Simulation summary

MACE-MPA-0+D3(BJ) (machine-learned potential) gives O substituting for N in zinc-blende GaN (F-43m) (1 in 16) a substitution energy of -1.88 eV.
PBE gives the (1 1 0) surface of lead tin sulfide (PbSnS₂) (Pmc2₁, No. 26) (14.8 Å film) an electron affinity of 3.54 eV.
PBEsol predicts that the (0 1 0) surface of silver bismuth oxide (AgBiO₂) (C2/m, No. 12) (8.8 Å film) has a computed band gap of 1.17 eV.
PBE predicts that a neutral Zn vacancy defect (site 2 of 2) in cadmium zinc telluride (CdZn₂Te₃) (P3m1, No. 156) (24-atom cell) has a net spin moment of the cell of 0.004 μB and a largest spin moment on one atom of 0.000 μB.
PET-OMat-S (machine-learned potential) gives neutral H at an interstitial site in hexagonal zinc sulfide (under -0.5% of biaxial strain in the (0001) plane, 36-atom cell, Zn-rich) a formation energy of 1.65 eV.
PBE0@PBE predicts that the (0001) surface of alpha-quartz silica (7.4 Å film) has a computed smallest direct gap of 6.209 eV. Experiment gives bulk SiO2 (P42/mnm) an optical gap of 8.75 eV (single crystal, 290 K, optical absorption threshold).
PBEsol gives Nb5Te4 (I4/m) a volume of 21.2 Å³/atom. Experimentally, it has a volume of 21.63 Å³/atom (diffraction).
PBE predicts that the (1 0 0) surface of Si₂CN₄ (Aea2, No. 41) (13.8 Å film) has a mean distance to the nearest neighbour of 1.490 Å, a distance between the film's outermost nuclei of 12.30 Å and a shortest distance between two atoms of 1.201 Å.
r2SCAN gives the (1 0 0) surface of Pt-Ni-Al compound PtNiAl₂ (I4/mmm, No. 139) (6.2 Å film) a density of states within about 0.2 eV of the Fermi level of 0.394 states/eV per atom.
HSE06 gives N substituting for C (next to 4 Si) in TiSi2C3 (P63mc) (5.56% N) (remark: doubtful) a net spin moment of the cell of 0.108 μB and a largest spin moment on one atom of 0.011 μB.
PBEsol gives the (0 0 1) surface of strontium platinum silicide (SrPtSi) (P2₁3, No. 198) (13.1 Å film) (remark: doubtful: it includes the strain energy of another functional's geometry) a surface energy of 1.28 J/m2.
HSE06 predicts that rock-salt PbSe (Fm-3m) has a computed widest gap near the Fermi level of 0.759 eV and a computed gap between filled and empty levels of 0.759 eV. Measurements on it find a band gap of 0.27 eV (approximate).
PBEsol predicts that the (11-20) surface of MgZnO2 (R3m) (4.8 Å film) has an ionization energy of 5.53 eV.
HSEsol predicts that BiSb3SeTe5 (Cm) has a computed widest gap near the Fermi level of 0.315 eV and a computed gap between filled and empty levels of 0.315 eV.
r2SCAN gives a Sc dopant on an Al site (site 2 of 2) in indium gallium aluminum nitride (InGa₃Al₂N₆) (Pm, No. 6) (1 in 4) a lattice constant a of 5.611 Å, a lattice constant b of 3.244 Å, a lattice constant c of 7.956 Å, a mean distance from the doped site to its 4 nearest neighbours of 2.068 Å and a change in volume per atom of 2.900 %.
PBE gives the Pd-Pt-Ga compound Pd₅PtGa₂ (I4/mmm, No. 139) a formation energy of -0.44 eV/atom.
PBE predicts that neutral H at an interstitial site in tungsten tin sulfide (WSn₃S₈) (R3̄m, No. 166) (24-atom cell) has a largest shift of a host atom of 0.361 Å.
r2SCAN predicts that a neutral Hf vacancy defect in ordered Hf₀.₅Zr₀.₅O₂ (P4̄2₁m, No. 113) (24-atom cell, from the pure elements) (remark: doubtful: it includes the strain energy of another functional's geometry) has a formation energy of 18.19 eV.
RPBE+D3 predicts that a free-standing 2D crystal of BiSb₃Se₂Te₄ (Cm, No. 8) (2 layers) has a computed smallest direct gap of 0.534 eV.
BLYP predicts that AlN (Fm-3m) has a computed band gap of 4.70 eV. Experiment gives AlN (wurtzite, P63mc) a band gap of 6.2 eV (298 K).
PBE+D3 gives a free-standing 2D crystal of GaInSSe (P3m1, No. 156) (4 layers) (remark: doubtful) an electron affinity of 4.18 eV.
PBEsol gives a N dopant on an O site (site 1 of 2) in magnesium orthotellurate (R3̄, No. 148) (1 in 24) a net spin moment of the cell of 1 μB.
HSE06 gives the (11-20) surface of Si2GeSn (R3m) (4.1 Å film, hydrogen-capped) an ionization energy of 5.42 eV.
PBEsol predicts that the (112̄0) surface of ordered Hf₀.₅Zr₀.₅ (P6̄m2, No. 187) (6.4 Å film) has a computed band gap of 0.00 eV.